Benchmark for Ba2Gd2Si4O13 (C2/c)

Volume. Calculations give 13.69 Å³/atom with r2SCAN. In the lab it is 13.62 Å³/atom (293 K, diffraction).